Computed values

[GGA-PBEsol] CsRbLi₄P₂ (Pmm2): mean atomic volume = 23.8 A^3/atom
[SCAN] MgHf₃N₄ (Pm3̄m): mean atomic volume = 11.1 A^3/atom
[r2SCAN meta-GGA] Ga₂SSe₂ (Imm2): mean atomic volume = 24.3 A^3/atom
[r2SCAN+D3(BJ)] HP1-SiS2 (P21/c), at 2 GPa: mean atomic volume = 20.9 A^3/atom; vs measured: SiS2 (I-42d) at ambient pressure: volume 21.34 Å³/atom (diffraction)
[MACE-MPA-0 (machine-learned potential)] In₃Ga₂AlP₂As₄ (P1): mean atomic volume = 25.5 A^3/atom
[PET-MAD-S 1.6+D3(BJ) (machine-learned potential)] SNF (P4̄2₁c): mean atomic volume = 14.1 A^3/atom
[GGA-PBEsol] Cd₄SnGeO₈ (C2/m), under biaxial strain of +1% in the (010) plane: mean atomic volume = 13.4 A^3/atom
[DFT-LDA] LaAuZnGa₂ (I4̄m2): mean atomic volume = 19.2 A^3/atom
[MACE-MPA-0 (machine-learned potential)] Y₂Na₂S₂TeSe (Amm2): mean atomic volume = 25.5 A^3/atom
[r2SCAN+SOC] WMoPtAl₉ (P312): mean atomic volume = 15.0 A^3/atom
[MACE-MPA-0 (machine-learned potential)] RhRu (Pm3̄m): mean atomic volume = 14.6 A^3/atom
[MS-B86bl] MoNi (P4/nmm): mean atomic volume = 13.1 A^3/atom
[r2SCAN meta-GGA] ordered ZnS₀.₈Te₀.₂ (I4̄m2): mean atomic volume = 21.2 A^3/atom
[r2SCAN meta-GGA] SmIr₂Sn₂ (I4/mmm): mean atomic volume = 21.9 A^3/atom
[mBEEF] WIrO4 (Cmmm): mean atomic volume = 11.0 A^3/atom
[GGA-PBEsol] NaCaCoH6 (F-43m): mean atomic volume = 9.1 A^3/atom